Simulation summary

crystal; symmetry; case; functional; computed Eg [eV]; observed
monoclinic GeLa4PTe2; P2/m; -; HSE06 hybrid DFT; 0.0; -
triclinic GeO4Si; P1; pressurized to 4 GPa; DD-PBE0+SOC; 8.6; -
monoclinic F6SrZn2; C2/m; (001) plane strained biaxially by +2.4%; HSE06 hybrid DFT; 6.8; -
rhombohedral Al2GaIn2N5; R3m; ε = +2% along [1-100], all other strain components zero; DD-r²SCANH; 2.3; -
monoclinic I4InLi2Na; P2/m; -; r²SCAN+SOC; 2.4; -
zinc-blende magnesium telluride; -; [001] axis strained uniaxially by +0.8%; HSE06 hybrid DFT; 3.2; unstrained MgTe (F-43m): band gap 3.5 eV (quoted in the Experimental column of Table 1)
monoclinic Ca4Se3Sr2Te3; C2/m; -; HSE06 hybrid DFT; 2.6; -
WGa2; Cmcm; -; r2SCAN meta-GGA; 0.0; -
trigonal mercury dichloride; P3m1; fixed HgBr2 cell; rVV10; 1.7; unstrained HgCl2 (Pnma): band gap 4.4 eV
orthorhombic Al4Cu2NiPt; Pmmm; -; HSE06 hybrid DFT; 0.0; -
orthorhombic Ba2OS3Sn; Immm; -; DD-PBE0; 1.8; -
orthorhombic AlBaGeZn2; Imm2; -; DFT-LDA; 0.0; -
Pb2Hg2STe3; R3m; -; revPBE0+SOC; 0.6; -
trigonal Cd3HgS3Te; P3m1; -; HSE06 hybrid DFT; 0.2; -
NiRhCo8; P4/m; -; HSE03; 0.0; -
rhombohedral palladium monogermanide; R-3m; -; r²SCAN+SOC; 0.0; -
HfZrNbN2; R3m; -; DFT-LDA; 0.0; -
β-zirconium(IV) molybdate; -; [001] axis strained uniaxially by -1.5%; HSE06 hybrid DFT; 4.3; -
tetragonal Pd3Rh; I4/mmm; fixed RhCu3 cell; optB88-vdW; 0.0; -
tetragonal Mg2NiPd; P4/mmm; -; r2SCAN meta-GGA; 0.0; -
tetragonal AsLaRu2Si; I4mm; pressurized to 2 GPa; HISS+SOC; 0.0; -
tetragonal AgLiS4Sc2; I-4; -; DD-r²SCANH; 3.6; -
CoSi; Pnma; -2.4% biaxial strain in the (001) plane; r2SCAN meta-GGA; 0.0; -
rhombohedral Cd3MgSeTe3; R3m; -; HLE17; 1.6; -